Calculated properties

formula & symmetry & case & theory & remark & volume [Å³/atom] & observed \\
\hline
trigonal Cd$_{3}$S$_{3}$TeZn & P3m1 & under uniaxial strain of +2% in the [11$\bar{2}$0] direction & SevenNet-0+D3(BJ) (machine-learned potential) & - & 25.8 & - \\
TiWCu2Rh2 & Imm2 & - & GGA-PBEsol & - & 13.7 & - \\
orthorhombic CuW & Pmma & - & vdW-DF3-opt1 & - & 13.6 & - \\
trigonal CoV$_{2}$ & P$\bar{3}$m1 & - & r²SCAN & doubtful & 12.3 & - \\
La4Ag2PbGa & R-3m & +3.6% uniaxial strain along [11-20] & r²SCAN & - & 29.0 & - \\
rhombohedral CrN$_{5}$VW$_{3}$ & R3m & - & GGA-PBEsol & not the ground state & 9.4 & - \\
Hg5ZnS4TeSe & Pm & at 1 GPa & Stillinger-Weber (force field) & - & 25.6 & - \\
YPo & P63/mmc & - & r2SCAN+SOC & - & 31.9 & YPo (Fm-3m): volume 30.53 Å³/atom (diffraction) \\
monoclinic Mn$_{2}$NbS$_{4}$ & C2/m & - & r²SCAN & doubtful: it relaxed to a cell whose proportions differ from the given one's by over 8% & 18.4 & - \\
Ir8Ni & I4/mmm & -1.5% uniaxial strain along [100] & HSE & - & 13.6 & - \\
trigonal Cs$_{2}$I$_{6}$NaV & P$\bar{3}$m1 & - & MACE-MPA-0 (machine-learned potential) & - & 45.2 & - \\
γ-Ca$_{2}$O$_{4}$Si & Pnma & - & r²SCAN & - & 13.8 & volume 13.72 Å³/atom (diffraction) \\